First-principles data

GePb7 in P-43m, No. 215; WC; density of states within about 0.2 eV of the Fermi level: 0.284 states/eV per atom
SnGeO3 in C2/c; MACE-MPA-0 (machine-learned potential) (remark: without LO-TO splitting); highest zone-center phonon frequency: 823 cm-1
Sn3Ge2Si in P3m1, No. 156; LDA; bulk modulus: 58 GPa
zinc silicon nitride in P3m1, No. 156; PBE; mean electron effective mass: 0.22 m_e
Sn3PbO4, 2D form, uniaxial strain of -0.8% in the sheet plane, transverse to the shortest primitive vector; rSCAN (remark: doubtful); electron affinity: 2.8 eV
hafnium germanate in R-3m, No. 166; HSE06@PBE; calculated smallest direct gap: 6.166 eV
Hf3SnO8 in Cmmm, No. 65; r²SCAN; volume: 11 Å³/atom
NdTe in Fm-3m; r²SCAN; net magnetic moment: 1.8 μB/atom
MgSnGe2N4 in Cm, No. 8; PBEsol; calculated smallest direct gap: 1.438 eV
Gd2O3 in P-3m1, on the lattice of La2O3; r²SCAN; largest spin moment on one atom: 6.887 μB
ordered Sc0.5Al0.5N in P3m1, No. 156, same cell size and shape as ScGaN2; PBEsol; mean distance to the nearest neighbour: 1.964 Å; mean distance from the Al site to its 4 nearest neighbours: 1.980 Å
Mn2PtZn in P4mm, No. 99; LAK (remark: not the ground state; doubtful: it includes the strain energy of another functional's geometry); formation energy: -0.3 eV/atom
Hf3TiSe8 in C2/m; PET-MAD-S 1.6 (machine-learned potential); shear modulus (Hill average): 40.66 GPa; Young's modulus (Hill average): 97.45 GPa
ordered Ba0.5Ca0.5Mo0.5W0.5O4 in I-4, No. 82; PBEsol; volume: 15 Å³/atom
diamond-cubic Ge in Fd-3m; WC; density of states within about 0.2 eV of the Fermi level: 0.021 states/eV per atom
Li3Sb in Fm-3m; GW (G₀W₀@PBEsol); calculated smallest direct gap: 3.171 eV; vs expt.: Li3Sb (Fm-3m): smallest direct gap = 3.1 eV (film, optical)
Ga3PAs2 in Cm, No. 8, -2.4% uniaxial deformation along [001]; PBE; calculated band gap: 0.6 eV
M'-YTaO4 in P2/c, +1.6% uniaxial strain along [100]; PBE; longest distance from O to its first shell of neighbours: 2.007 Å; mean transverse strain: -0.523 %
Ti2Ta2NbVC6 in Amm2, No. 38, -4.5% uniaxial deformation along [001]; r²SCAN; density of states within about 0.4 eV of the Fermi level: 0.371 states/eV per atom; energy relative to the unstrained cell: 44.82 meV/atom; uniaxial stress, positive in tension: -32.63 GPa
thallium bismuth sulfide in R-3m, No. 166, -3.6% axial strain along [11-20] at fixed cross-section; PBEsol; mean distance to the nearest neighbour: 2.863 Å; shortest distance from Bi to its first shell of neighbours: 2.798 Å; longest distance from Bi to its first shell of neighbours: 2.826 Å
ordered Sn0.5Si1.5GeC in Pm, No. 6, at 10 GPa; r²SCAN; lattice constant a: 4.792 Å; lattice constant b: 3.050 Å; lattice constant c: 7.911 Å; density: 5.346 g/cm³; mean distance to the nearest neighbour: 2.035 Å; shortest distance from C to its first shell of neighbours: 1.830 Å
GeSi5 in Imm2, No. 44, +2.4% shear, axes [100] and [001]; PBE; hole mass (harmonic mean over directions): 0.209 m_e; energy relative to the unstrained cell: 2.803 meV/atom; shear stress: 1.788 GPa
Sb2SeTe2, 2D form; HSE06@PBE; ionization energy: 5.2 eV
GaAlPBi in Pmm2, No. 25; LDA (remark: without LO-TO splitting); highest zone-center phonon frequency: 392 cm-1
MgLaInO4 in I4mm, No. 107; HSE06@PBE; calculated smallest direct gap: 3.139 eV
cubic cesium lead tribromide; PBE; calculated band gap: 1.8 eV
GeSi2 in P-3m1, No. 164, under biaxial strain of +2% in the (0001) plane, other dimensions fixed; GW (G₀W₀@PBEsol); calculated smallest direct gap: 1.298 eV
CuAu-ordered Ga0.5Al0.5N; optB88-vdW (remark: doubtful: it includes the strain energy of another functional's geometry); energy relative to the Cm structure: 5.83 meV/atom
WC-type tantalum monocarbide in P-6m2, No. 187; PET-MAD-S 1.6 (machine-learned potential) (remark: without LO-TO splitting); highest zone-center phonon frequency: 432 cm-1
Li2Na3Ag3Se4 in Cm; PBE; calculated smallest direct gap: 0.412 eV
NiCu3Al4 in Pmmm, No. 47, +3.6% axial strain along [100] at fixed cross-section; PBEsol; mean distance to the nearest neighbour: 2.539 Å; shortest distance from Al to its first shell of neighbours: 2.504 Å; longest distance from Al to its first shell of neighbours: 3.000 Å
ordered GeS0.5Se0.5, 2D form; PBE0@PBE; electron affinity: 2.8 eV